Computed values

| Formula | Symmetry | System | Theory | Remark | Result | lab value |
|---|---|---|---|---|---|---|
| BiNiO3 | R3c | (11-20) plane strained biaxially by +4.5%, remaining dimensions unchanged | PBE | - | avg. NN distance rNN 2.075 Å; min. Ni–1NN distance 1.994 Å; maximum distance from Ni to its first-shell neighbors 2.100 Å | - |
| DyFeSn | Pnma | - | PBE | - | E_f -0.34 eV atom⁻¹ | - |
| LaNi2Zn | P63/mmc | +2.4% biaxial strain in the (0001) plane, other dimensions held | MACE-MPA-0 (machine-learned potential) | - | E_strained − E_unstrained 11.18 meV per atom; average in-plane stress (σxx + σyy)/2 (tensile > 0) 4.208 GPa | - |
| cinnabar HgTe | - | +2.25% equibiaxial strain in (0001) | PBE+D3 | without LO-TO splitting | top zone-centre optical mode 174 cm^-1 | HgTe (zinc blende, F-43m): highest zone-centre phonon = 116 cm⁻¹ (film, 1.5 K, resonant Raman scattering) |
| CaH2O2 | - | sheet, +3% biaxial strain in its plane | r²SCAN | - | electron affinity χ 0.81 eV | - |
| ε-Ag3Sn | - | - | PBEsol | - | density of states within about 0.2 eV of the Fermi energy 0.294 states/eV per atom | - |
| TlInClBr | P4mm | +2% uniaxial deformation along [001], cell otherwise fixed | LDA | - | computed Eg^dir 1.093 eV | - |
| In2GeSiO7 | Cm | - | PW91 | doubtful: it includes the strain energy of another functional's geometry | E_f -1.89 eV atom⁻¹ | - |
| HfPtSe4 | C2/m | -1% equibiaxial strain in (100) | r²SCAN+D3(BJ) | - | maximum distance from Se to its first-shell neighbors 2.657 Å; out-of-plane strain normal to (100) 0.789 % | - |
| PbSiC2 | P-4m2 | - | PBE | doubtful | static dielectric constant ε0 16.7 | - |
| ilmenite-type MgSnO3 | - | external pressure of 2.5 GPa | r²SCAN | - | computed Eg^dir 3.786 eV | - |
| Li3Al2Bi2 | C2/m | - | PBE | - | computed band gap 0.00 eV | - |
| CdHgPBr | Pmm2 | uniaxial strain ∥ [010]: +1% | PBEsol | - | frequency of the lowest Γ-point optical mode (negative values denote imaginary frequencies) 51.37 cm^-1 | - |
| Ti3Al5 | Pmmm | (001) plane strained biaxially by +3%, remaining dimensions unchanged | MACE-MPA-0 (machine-learned potential) | - | E_strained − E_unstrained 22.98 meV per atom; average in-plane stress (σxx + σyy)/2 (tensile > 0) 7.079 GPa | - |
| C3Si2 | R3m | +1% equibiaxial strain in (0001) | PBEsol | - | directional harmonic mean hole mass ⟨1/mh*⟩⁻¹ 0.613 m0; E_strained − E_unstrained 3.397 meV per atom; average in-plane stress (σxx + σyy)/2 (tensile > 0) 5.539 GPa | - |
| L12 MnPt3 | Pm-3m | - | PBEsol | - | net magnetic moment μ 1.04 μB/atom | saturation moment per atom = 1.03 μB (Cu3Au type, 77 K) |